DFT results

PET-OMAD-S (machine-learned potential) predicts that Au2Bi (space group Fd-3m) (at 0.5 GPa) (remark: without LO-TO splitting) has a highest-frequency Γ mode without LO–TO splitting of 190 cm⁻¹.
EAM (force field) gives trigonal AuCuAl2 (space group P-3m1, trigonal) (remark: without LO-TO splitting) a highest-frequency Γ mode without LO–TO splitting of 242 cm⁻¹.
PBEsol predicts that SiGe (space group Ama2) (-0.8% uniaxial strain along [100]) (remark: without LO-TO splitting) has a highest-frequency Γ mode without LO–TO splitting of 473 cm⁻¹. In experiments on Si0.5Ge0.5 (diamond-type random alloy, Fd-3m), the highest zone-centre phonon is 490 cm⁻¹ (film, 300 K, Raman scattering).
LDA predicts that Ge7Si (space group Pmm2) (+3% biaxial strain in the (100) plane) (remark: without LO-TO splitting) has a highest-frequency Γ mode without LO–TO splitting of 365 cm⁻¹.
revPBE predicts that tetragonal BaRu2Bi2 (space group I4/mmm, tetragonal) (remark: without LO-TO splitting) has a highest-frequency Γ mode without LO–TO splitting of 188 cm⁻¹.
PBE+D4 gives cubic Li2CuAs (space group Fm-3m, cubic) (remark: without LO-TO splitting) a highest-frequency Γ mode without LO–TO splitting of 405 cm⁻¹.
PBEsol gives rhombohedral InAlO3 (space group R32, rhombohedral) (remark: without LO-TO splitting) a highest-frequency Γ mode without LO–TO splitting of 668 cm⁻¹.
PET-OMat-S (machine-learned potential) gives tetragonal Sr2MnVO6 (space group P4/mmm, tetragonal) (remark: without LO-TO splitting) a highest-frequency Γ mode without LO–TO splitting of 618 cm⁻¹.